First-principles data

CdGaBiTe (space group Cm) was studied in HISS, where its density of states N(E) averaged over approximately EF ± 0.4 eV equals 0.040 states/eV per atom. A 2D form of PdSeS (space group P3m1, #156) (3 ML) was studied in r2SCAN-L (remark: doubtful), where its workfunction equals 4.9 eV. Within DFT (r2SCAN), the (110) surface of AgCu3 (space group Imma) (7.9 Å film) is found to have a density of states N(E) averaged over approximately EF ± 0.2 eV of 0.317 states/eV per atom. Within DFT (r2SCAN), the ZrGaSe (100) surface (space group P4/nmm, #129) (film thickness 9.1 Å) is found to have a theoretical VBM–CBM gap of 0.0 eV. strontium pyrovanadate (Sr2V2O7) (space group P-1, #2) was studied in hybrid DFT (HSE06), where its unit cell dimension a equals 6.847 angstrom, its b lattice parameter equals 7.161 angstrom and its c equals 7.263 angstrom. Within DFT (r2SCAN), the V3Cr2Ru (110) surface (space group P4/mmm, #123) (film thickness 8.2 Å) is found to have a workfunction of 4.8 eV. The (100) surface of TaNbSn (space group I4mm) (8.8 Å film) was studied in hybrid DFT (HSE06), where its theoretical VBM–CBM gap equals 0.0 eV. Cd substituting for In (site 1 of 3) in In7GaP8 (space group Fmm2) (1 in 14) was studied in DFT (r2SCAN), where its unit cell dimension a equals 8.272 angstrom, its b lattice parameter equals 16.49 angstrom, its c equals 11.70 angstrom, its doped-site bond distance d_avg, averaged over the 4 nearest neighbours equals 2.556 angstrom and its atomic volume change ΔΩ/Ω0 equals -0.196 %. Within optB86b-vdW, the (110) facet of tungsten dioxide (WO2) (space group Fm-3m, #225) (film thickness 13.8 Å) (remark: doubtful: it includes the strain energy of another functional's geometry) is found to have a surface energy per unit area of 1.1 J/m^2. Within DFT (LDA), MnCo2Fe3 (space group P-3m1, #164) is found to have a density of states N(E) averaged over approximately EF ± 0.4 eV of 1.393 states/eV per atom, a spin polarisation of the electronic states near the Fermi level of -2.30 %, a maximum local spin moment of 2.362 Bohr magnetons, a MAE per atom (> 0 for easy axis) of -0.019 meV atom⁻¹, a magnetocrystalline anisotropy energy per unit volume (positive values favor an easy axis) of -0.283 MJ/m³ and an orbital part of the moment on the most strongly magnetic element of 0.063 Bohr magnetons. Within DFT (r2SCAN), Nb on the Al site in Ti3AlC (space group Pm-3m, #221) (dopant: Nb, 25%) is found to have a unit cell dimension a of 4.190 angstrom, a doped-site bond distance d_avg, averaged over the 12 nearest neighbours of 2.955 angstrom and an atomic volume change ΔΩ/Ω0 of 1.697 %. the La4YIn5 (110) surface (space group P4/mmm, #123) (film thickness 10.8 Å) was studied in hybrid DFT (HSE06), where its theoretical VBM–CBM gap equals 0.0 eV. Within DFT (PBEsol), a (110)-oriented slab of ordered Sr0.5Ca0.5Ag (ca. 11 Å thick, outermost calcium exchanged for yttrium) is found to have a workfunction of 2.8 eV. NbWCrN3 (space group Cm, #8) was studied in DFT (r2SCAN), where its density of states N(E) averaged over approximately EF ± 0.4 eV equals 0.212 states/eV per atom and its maximum local spin moment equals 3.061 Bohr magnetons. Within DFT (r2SCAN), Cd substituting for Al in delafossite AgAlO2 (space group R-3m) (1 in 7) is found to have a theoretical largest Eg near the Fermi energy of 1.895 eV and a theoretical occupied-unoccupied gap of 0.000 eV. Experimentally, undoped AgAlO2 (3-layer polytype, R-3m) has a band gap of 3.2 eV (powder, diffuse reflectance). Within hybrid DFT (HSE06), a neutral vacant Sr site (12-fold site) in Sr6RhGa2 (space group P31m, #157) (supercell size: 27 atoms, reference: pure elements) (remark: doubtful: it includes the strain energy of another functional's geometry) is found to have an E_form of 1.2 eV. Within DFT (r2SCAN), the Pd3CuZn (001) surface (space group Cmcm, #63) (film thickness 6.1 Å) is found to have a surface energy per unit area of 1.6 J/m^2. Within rev-vdW-DF2, a neutral Zr-on-Pt antisite (next to 3 Se and 3 Te) in ZrPt2Se4Te2 (space group P3m1, #156) (supercell size: 36 atoms, reference: pure elements) (remark: doubtful: it includes the strain energy of another functional's geometry) is found to have an E_form of -1.3 eV. The neutral Al self-interstitial in Li5AlS4 (space group P21/m, #11) (supercell size: 40 atoms, reference: pure elements) was studied in rev-vdW-DF2 (remark: doubtful: it includes the strain energy of another functional's geometry), where its E_form equals 4.4 eV. TiRu3P2 (space group Pmc21, #26) was studied in DFT (LDA), where its density of states N(E) averaged over approximately EF ± 0.4 eV equals 0.481 states/eV per atom. Within DFT (r2SCAN), a neutral vacant Na site (site 2 of 2) in RbK3Na2As2 (space group P3m1, #156) (supercell size: 32 atoms, reference: pure elements) is found to have an E_form of 1.4 eV. Within hybrid DFT (HSE06), Ti on the Zr site in ZrHg (space group P4/mmm, #123) (substituted fraction x = 1/16) is found to have a maximum local spin moment of 1.516 Bohr magnetons. A neutral Ni-on-Hf antisite (15-fold site) in Hf5IrNi2 (space group Fmmm, #69) (supercell size: 32 atoms, reference: pure elements) was studied in r2SCAN+rVV10, where its E_form equals 0.9 eV. TaNbSi (space group Fmmm, #69) was studied in DFT (r2SCAN), where its enthalpy of formation equals -0.6 eV per atom. A neutral vacant Pt site (site 3 of 4) in Hf2Pt9Ga (space group P4/mmm, #123) (24 atoms per supercell) was studied in DFT (r2SCAN), where its average nearest-neighbor outward relaxation at the defect site equals -0.026 angstrom and its largest displacement of a host atom equals 0.048 angstrom. A neutral Zn-on-Ge antisite in ZnInGeN3 (space group P21, #4) (36 atoms per supercell) was studied in DFT (r2SCAN), where its average nearest-neighbor outward relaxation at the defect site equals 0.114 angstrom and its largest displacement of a host atom equals 0.134 angstrom. Within hybrid DFT (HSE06), Hg on the In site in wurtzite indium phosphide (space group P63mc, #186) (substituted fraction x = 1/24) (remark: doubtful: it includes the strain energy of another functional's geometry) is found to have an energy of substitution of 1.9 eV. A neutral Co-on-Nb antisite in double perovskite Sr2CoNbO6 (space group Fm-3m, #225) (40 atoms per supercell) was studied in DFT (PBEsol), where its M_tot per cell equals 6 Bohr magnetons and its maximum local spin moment equals 2.604 Bohr magnetons. The (10-10) surface of AlSnO3 (space group P-31m) (8.6 Å film) was studied in mBEEF, where its theoretical direct band gap equals 2.577 eV. Within r2SCAN+SOC, Re on the Co site in Co2AlSi2 (space group P-3m1, #164) (substituted fraction x = 1/12) is found to have a density of states N(E) averaged over approximately EF ± 0.4 eV of 0.386 states/eV per atom. the KHSe3 (100) surface (space group P-1, #2) (film thickness 18.9 Å) was studied in HISS (remark: doubtful: it includes the strain energy of another functional's geometry), where its surface energy per unit area equals 0.1 J/m^2. Within r2SCAN+rVV10, O on the F site in NaInTiF6 (space group P312, #149) (substituted fraction x = 1/18) (remark: doubtful: it relaxed to a cell whose proportions differ from the given one's by over 8%) is found to have an energy of substitution of 2.0 eV.